DFT results

DFT-PBEsol gives TiV₃O₈ (No. 10) (+1% (001) biaxial strain) a density of states within about 0.4 eV of the Fermi energy of 0.491 states/eV per atom, a degree of spin polarisation around EF of 81.20 %, a max. atomic spin moment ms of 1.141 μ_B, an energy relative to the unstrained structure of 1.808 meV atom⁻¹ and a mean in-plane stress (negative in compression) of 3.125 GPa.
DFT (LDA) gives WMo₂VTe₈ (No. 6) (+1.2% (001) biaxial strain) a density of states within about 0.4 eV of the Fermi energy of 0.380 states/eV per atom.
DFT (LDA) gives CuZnO₂ (No. 156) a density of states within about 0.4 eV of the Fermi energy of 0.648 states/eV per atom and a max. atomic spin moment ms of 0.000 μ_B.
DFT-PBEsol gives Ti₂Ta (No. 156) a density of states within about 0.4 eV of the Fermi energy of 1.585 states/eV per atom.
DFT-PBEsol predicts that Co₉Cu₅ (No. 156) (-1.6% (0001) biaxial strain) has a density of states within about 0.4 eV of the Fermi energy of 0.879 states/eV per atom, a degree of spin polarisation around EF of -52.09 %, a max. atomic spin moment ms of 1.630 μ_B, an energy relative to the unstrained structure of 8.593 meV atom⁻¹ and a mean in-plane stress (negative in compression) of -8.185 GPa.
rSCAN predicts that V₃AlC₂ (No. 194) has a density of states within about 0.4 eV of the Fermi energy of 0.483 states/eV per atom.
optB88-vdW gives rock salt CdO (remark: doubtful) a density of states within about 0.4 eV of the Fermi energy of 0.042 states/eV per atom.
DFT-PBEsol predicts that HfSi₅C₅Sn (No. 156) (external pressure of 5 GPa) (remark: doubtful) has a density of states within about 0.4 eV of the Fermi energy of 0.203 states/eV per atom.
DFT-PBE predicts that tetragonal Be₁₂Ti (under biaxial strain of +2.25% in the (100) plane, other dimensions fixed) has a density of states within about 0.4 eV of the Fermi energy of 0.229 states/eV per atom and a mean in-plane stress (negative in compression) of 7.200 GPa.
WC predicts that Ta₂WRu₉ (No. 123) (+1% (001) biaxial strain) has a density of states within about 0.4 eV of the Fermi energy of 1.026 states/eV per atom.
DFT-r2SCAN gives V₂C (No. 227) a density of states within about 0.4 eV of the Fermi energy of 0.894 states/eV per atom.
WC gives Ti₃C₂Si MAX phase a density of states within about 0.4 eV of the Fermi energy of 0.314 states/eV per atom.
DFT-PBEsol gives TiV₂MoN₄ (No. 164) (P3̄m1 chemical order, 9% hetero-pairs) a density of states within about 0.4 eV of the Fermi energy of 0.426 states/eV per atom and a total energy minus that of the P3m1 configuration in which 9% of pairs are unlike of 4.174 meV atom⁻¹.
DFT-PBEsol gives ordered Zr₀.₂₅Ti₀.₇₅N (No. 74) a density of states within about 0.4 eV of the Fermi energy of 0.417 states/eV per atom and an energy relative to the ordered P4/mmm structure of 0.165 meV atom⁻¹.
DFT (LDA) predicts that WMo₂ReS₈ (No. 156) has a density of states within about 0.4 eV of the Fermi energy of 0.253 states/eV per atom and a max. atomic spin moment ms of 0.004 μ_B.
RPBE gives spinel LiTi₂O₄ (-1.5% (001) biaxial strain) a density of states within about 0.4 eV of the Fermi energy of 0.363 states/eV per atom, an energy relative to the unstrained structure of 2.865 meV atom⁻¹ and a mean in-plane stress (negative in compression) of -2.976 GPa.
DFT-PBEsol gives FeO (No. 166) a density of states within about 0.4 eV of the Fermi energy of 0.619 states/eV per atom and a max. atomic spin moment ms of 3.230 μ_B. Experimentally, FeO (Fm-3m) has an ordered moment of 4.03 μB (for Fe, for the composition Fe₀.₉₉O, at 8 K, by neutron diffraction, on a powder).
r2SCAN+rVV10 gives Ir₂Al₉ (No. 14) (ε_[001] = -1.2%, uniaxial) a density of states within about 0.4 eV of the Fermi energy of 0.202 states/eV per atom.
DFT-r2SCAN gives HfTi₂TaSi₈ (No. 6) (external pressure of 2 GPa) a density of states within about 0.4 eV of the Fermi energy of 0.337 states/eV per atom.
DFT (LDA) gives ordered Hf₀.₃₇₅Zr₀.₆₂₅N (No. 187) (ε_[0001] = -0.75%, uniaxial) a density of states within about 0.4 eV of the Fermi energy of 0.240 states/eV per atom, an energy relative to the unstrained structure of 1.112 meV atom⁻¹ and a σ (uniaxial, tension positive) of -3.891 GPa.
DFT-r2SCAN gives CuAlMo₂S₈ (No. 3) a density of states within about 0.4 eV of the Fermi energy of 0.501 states/eV per atom.
PBE+D3(BJ) predicts that ordered NbW₀.₅Mo₀.₅S₄ (No. 156) (under biaxial strain of +3% in the (0001) plane, other dimensions fixed) (remark: doubtful) has a density of states within about 0.4 eV of the Fermi energy of 0.364 states/eV per atom.
PBE+D3(BJ) gives SbBr₄ (No. 65) (remark: doubtful) a density of states within about 0.4 eV of the Fermi energy of 0.247 states/eV per atom.
LAK predicts that MnP-type FeAs (Pnma) (remark: doubtful: the average over energy may be far from the value at the Fermi level itself, and can even change the other way) has a density of states within about 0.4 eV of the Fermi energy of 0.165 states/eV per atom.